Crystal & Space group & System & Functional & Remark & Result & experimental value \\
\hline
monoclinic LuTaSe4 & P2/c, monoclinic & - & HSE06 & - & lattice constant a 6.470 Å; lattice constant b 6.941 Å; lattice constant c 6.725 Å; density 7.593 g/cm³; mean distance to the nearest neighbour 2.560 Å; β of the conventional cell 103.4 ° & - \\
triclinic InPS3Se & P1, triclinic & -3% strain applied along the [001] axis & r2SCAN & - & lattice constant a 5.838 Å; lattice constant b 5.925 Å; lattice constant c 5.918 Å; density 3.461 g/cm³; mean distance to the nearest neighbour 2.150 Å; shortest distance from S to its first shell of neighbours 2.043 Å & - \\
cubic Sc4PSe3 & Pm-3m, cubic & under biaxial strain of -1% in the (111) plane & r2SCAN & - & lattice constant a 5.399 Å; density 4.724 g/cm³; mean distance to the nearest neighbour 2.700 Å; shortest distance from Se to its first shell of neighbours 2.700 Å; longest distance from Se to its first shell of neighbours 2.700 Å; strain normal to the (111) plane 0.918 % & - \\
Mg2GeSe4 & Fd-3m & at 1.5 GPa & r2SCAN & - & lattice constant a 10.80 Å; density 4.605 g/cm³; mean distance to the nearest neighbour 2.472 Å & - \\
Sc3TiN4 & Cmmm & - & r2SCAN & - & lattice constant a 6.262 Å; lattice constant b 8.830 Å; lattice constant c 3.122 Å; density 4.593 g/cm³; mean distance to the nearest neighbour 2.183 Å & - \\
cubic HgTe (mercuric telluride) & F-43m, cubic & +1% strain applied along the [111] axis & r2SCAN & - & lattice constant a 6.583 Å; density 7.642 g/cm³; mean distance to the nearest neighbour 2.850 Å; shortest distance from Hg to its first shell of neighbours 2.850 Å; longest distance from Hg to its first shell of neighbours 2.854 Å; mean transverse strain -0.287 % & unstrained HgTe (sphalerite, F-43m): a = 6.46 Å (298 K); unstrained HgTe (zincblende, F-43m): density = 8.07 g/cm³ \\
trigonal MgBe5S2Te4 & P3m1, trigonal & -1.5% strain applied along the [0001] axis & HSE06 & - & lattice constant a 3.901 Å; lattice constant c 19.08 Å; density 4.253 g/cm³; mean distance to the nearest neighbour 2.299 Å; shortest distance from Te to its first shell of neighbours 2.387 Å; longest distance from Te to its first shell of neighbours 2.635 Å & - \\
tetragonal LaFe2Ge2 & I4/mmm, tetragonal & - & r2SCAN & - & lattice constant a 4.122 Å; lattice constant c 10.11 Å; density 7.657 g/cm³; mean distance to the nearest neighbour 2.510 Å; shortest distance from Fe to its first shell of neighbours 2.323 Å; longest distance from Fe to its first shell of neighbours 2.323 Å & a = 4.11, c = 10.581 Å (CeAl2Ga2 type) \\
tetragonal PbO2 (lead(IV) oxide) & I4/m, tetragonal & - & HSE06 & - & lattice constant a 11.17 Å; lattice constant c 3.349 Å; density 7.609 g/cm³; mean distance to the nearest neighbour 2.153 Å; shortest distance from Pb to its first shell of neighbours 2.147 Å; longest distance from Pb to its first shell of neighbours 2.211 Å & PbO2 (P42/mnm): density = 9640 kg/m³ (298 K) \\
orthorhombic Rb2MgI3Cl & Immm, orthorhombic & - & r2SCAN & - & lattice constant a 4.995 Å; lattice constant b 5.827 Å; lattice constant c 18.72 Å; density 3.727 g/cm³; mean distance to the nearest neighbour 3.029 Å & - \\
Sc2IrCu & Fm-3m & - & r2SCAN & - & lattice constant a 6.443 Å; density 8.583 g/cm³; mean distance to the nearest neighbour 2.790 Å; shortest distance from Sc to its first shell of neighbours 2.790 Å; longest distance from Sc to its first shell of neighbours 2.790 Å & - \\
monoclinic Ag10InSn & C2/m, monoclinic & under biaxial strain of -3% in the (001) plane & r2SCAN & - & lattice constant a 8.240 Å; lattice constant b 8.225 Å; lattice constant c 6.676 Å; density 10.13 g/cm³; mean distance to the nearest neighbour 2.901 Å; shortest distance from Sn to its first shell of neighbours 2.911 Å & - \\
trigonal ZrPt2Se6 & P-3m1, trigonal & - & r2SCAN+D3(BJ) & - & lattice constant a 3.737 Å; lattice constant c 16.75 Å; density 7.831 g/cm³; mean distance to the nearest neighbour 2.569 Å & - \\
orthorhombic LaAu2Si2 & Fmmm, orthorhombic & - & r2SCAN & - & lattice constant a 6.185 Å; lattice constant b 6.192 Å; lattice constant c 10.23 Å; density 9.986 g/cm³; mean distance to the nearest neighbour 2.641 Å; mean distance from Au to its 4 nearest neighbours 2.585 Å & - \\
MgBi2O6 & P42/mnm & +2% uniaxial strain along [001] & r2SCAN & - & lattice constant a 4.811 Å; lattice constant c 9.957 Å; density 7.758 g/cm³; mean distance to the nearest neighbour 2.086 Å; shortest distance from Mg to its first shell of neighbours 2.065 Å; longest distance from Mg to its first shell of neighbours 2.109 Å & unstrained MgBi2O6 (P42/mnm): a = 4.826, c = 9.719 Å (powder) \\
trigonal As5P3 & P3m1, trigonal & +3% strain applied along the [11-20] axis & r2SCAN+D3(BJ) & - & lattice constant a 6.962 Å; lattice constant c 4.401 Å; density 4.128 g/cm³; mean distance to the nearest neighbour 2.381 Å; shortest distance from As to its first shell of neighbours 2.360 Å; longest distance from As to its first shell of neighbours 2.490 Å & - \\
hcp elemental silver & - & - & r2SCAN & doubtful: the k-mesh, or the interpolation on it, may be too coarse & lattice constant a 2.886 Å; lattice constant c 4.796 Å & a = 2.93, c = 4.79 Å (diffraction) \\
hexagonal CsScS2 & P6_3/mmc, hexagonal & -3% strain applied along the [1-100] axis & HSE06 & - & lattice constant a 3.801 Å; lattice constant c 15.91 Å; density 3.959 g/cm³; mean distance to the nearest neighbour 2.792 Å; shortest distance from S to its first shell of neighbours 2.588 Å; longest distance from S to its first shell of neighbours 2.630 Å & - \\
monoclinic ordered Cd0.5Hg0.5Se & Cm, monoclinic & - & r2SCAN & - & lattice constant a 16.09 Å; lattice constant b 4.360 Å; lattice constant c 7.530 Å; density 6.691 g/cm³; mean distance to the nearest neighbour 2.661 Å; β of the conventional cell 117.8 ° & - \\
trigonal B4N3As & P3m1, trigonal & - & r2SCAN & - & lattice constant a 2.737 Å; lattice constant c 9.333 Å; density 4.394 g/cm³; mean distance to the nearest neighbour 1.615 Å; shortest distance from As to its first shell of neighbours 1.892 Å; longest distance from As to its first shell of neighbours 2.068 Å & - \\
cubic spinel zinc gallate & - & -0.5% strain applied along the [111] axis & r2SCAN & - & lattice constant a 8.321 Å; density 6.198 g/cm³; mean distance to the nearest neighbour 1.974 Å; shortest distance from Ga to its first shell of neighbours 1.988 Å; longest distance from Ga to its first shell of neighbours 1.991 Å; mean transverse strain 0.126 % & unstrained ZnGa2O4 (spinel, Fd-3m): a = 8.37 Å, density = 6.08 g/cm³ (X-ray density) \\
trigonal Ba3Zr2PbO9 & P-3m1, trigonal & under biaxial strain of -2.25% in the (0001) plane & r2SCAN & - & lattice constant a 5.845 Å; lattice constant c 7.456 Å; density 7.117 g/cm³; mean distance to the nearest neighbour 2.247 Å; shortest distance from O to its first shell of neighbours 2.070 Å; longest distance from O to its first shell of neighbours 2.136 Å & - \\
orthorhombic Hg3SSe2 & Cmc2_1, orthorhombic & - & PBEsol & - & lattice constant a 12.83 Å; lattice constant b 7.402 Å; lattice constant c 6.984 Å; density 7.929 g/cm³; mean distance to the nearest neighbour 2.581 Å & - \\
trigonal B2NP & P3m1, trigonal & under 16 GPa pressure & HSE06 & - & lattice constant a 2.811 Å; lattice constant c 4.763 Å; density 3.394 g/cm³; mean distance to the nearest neighbour 1.656 Å; shortest distance from N to its first shell of neighbours 1.564 Å; longest distance from N to its first shell of neighbours 1.689 Å & - \\